Calculated properties

- MgAgY (P-62m, No. 189), constrained to the YAgGe lattice: DFT-r2SCAN mean density of states in a window of roughly ±0.2 eV centred on E<sub>F</sub> 0.879 states/eV per atom
- Al<sub>2</sub>Mo (I4/mmm, No. 139): MACE-MPA-0 (machine-learned potential) formation energy from the elements -0.11 eV atom⁻¹
- Ti<sub>3</sub>NbO<sub>8</sub> (C2/m, No. 12): SevenNet-l3i5 (machine-learned potential) volume per atom 11.1 Å^3/atom
- HfZrO4 (Pc), +1% uniaxial strain along [001]: DFT-PBE hole effective mass m<sub>h</sub>* harmonically averaged over directions 1.905 m0, strain energy per atom 0.839 meV/atom, uniaxial tensile stress (negative in compression) 2.601 GPa
- AlW<sub>3</sub>C<sub>2</sub> (P6<sub>3</sub>/mmc, No. 194), -1.6% [0001] uniaxial strain: DFT-PBEsol theoretical bandgap energy 0.00 eV
- L21 AlCo<sub>2</sub>Cr: DFT-PBEsol volume per atom 11.2 Å^3/atom
- AgW (Pmma, No. 51): revTPSS mean density of states in a window of roughly ±0.2 eV centred on E<sub>F</sub> 0.694 states/eV per atom, Fermi velocity averaged over the Fermi surface 4.434 10⁵ m/s
- Zn<sub>2</sub>SeTe (P3m1, No. 156), -1.2% [0001] uniaxial strain: DFT-r2SCAN a-axis lattice constant 4.172 Å, c 20.26 Å, ρ 5.502 g/cc, average nearest-neighbor distance 2.506 Å, minimum first-shell distance around Se 2.442 Å, longest Se bond length in the first coordination shell 2.515 Å
- Pb7S2Se5 (Immm): revTPSS theoretical E<sub>g</sub>^dir 0.456 eV
- ilmenite-type magnesium metagermanate (R-3, No. 148), +1.5% [11-20] uniaxial strain: DFT-r2SCAN (remark: doubtful) hole effective mass m<sub>h</sub>* harmonically averaged over directions 1.971 m0
- CrPbTlF<sub>6</sub> (P-31c, No. 163): DFT-r2SCAN maximum site-projected spin moment 2.870 Bohr magnetons
- GeSiS<sub>2</sub>Se<sub>2</sub> (C2, No. 5): DFT-PBEsol (remark: without LO-TO splitting) highest Γ-point phonon frequency 509 cm⁻¹
- GaPt<sub>2</sub>Sb (Pmn2<sub>1</sub>, No. 31): WC volume per atom 18.0 Å^3/atom
- NiCoSi<sub>2</sub> (Pmc2<sub>1</sub>, No. 26), +3% biaxial strain parallel to (010): PET-OMAD-S (machine-learned potential) strain energy per atom 18.20 meV/atom, mean in-plane stress (negative in compression) 8.051 GPa
- Bi<sub>2</sub>MnSr (I-4m2, No. 119), +0.75% [110] uniaxial strain: DFT-PBEsol net spin moment 0.00 μB/atom
- NbMoN<sub>2</sub> (P4/mmm, No. 123), constrained to the HfNbN<sub>2</sub> lattice: RPBE net spin moment 0.00 μB/atom
- NiCo<sub>2</sub>RuSi<sub>8</sub> (P4/mmm, No. 123), pressurized to 4 GPa: DFT-PBEsol volume per atom 12.9 Å^3/atom
- AgAu (P6<sub>3</sub>/mmc, No. 194), constrained to the AuSn lattice: DFT-PBE mean density of states in a window of roughly ±0.2 eV centred on E<sub>F</sub> 0.302 states/eV per atom, Fermi velocity averaged over the Fermi surface 8.436 10⁵ m/s
- Zn2Ge2Se3Te3 (Cm), on the lattice of Zn2Si2Se3Te3: PBE+D3(BJ) (remark: doubtful) mean density of states in a window of roughly ±0.2 eV centred on E<sub>F</sub> 0.434 states/eV per atom
- TiSSe, two-dimensional structure: DFT (LDA) (remark: without LO-TO splitting) highest Γ-point phonon frequency 378 cm⁻¹
- sinoite (disilicon dinitride oxide), -0.5% [001] uniaxial strain: DFT-PBE volume per atom 12.1 Å^3/atom; vs observed: unstrained Si2N2O (Cmc21): volume 11.81 Å³/atom (diffraction)
- Ba2SrTi3O9 (Pmm2): MACE-MPA-0 (machine-learned potential) (remark: without LO-TO splitting) highest Γ-point phonon frequency 751 cm⁻¹
- NbSTe (P-6m2, No. 187), constrained to the ReSTe lattice: r2SCAN+D3(BJ) mean density of states in a window of roughly ±0.2 eV centred on E<sub>F</sub> 1.130 states/eV per atom
- AlB<sub>7</sub>N<sub>4</sub>P<sub>4</sub> (Pmm2, No. 25): PET-MAD-S 1.6+D3(BJ) (machine-learned potential) volume per atom 12.4 Å^3/atom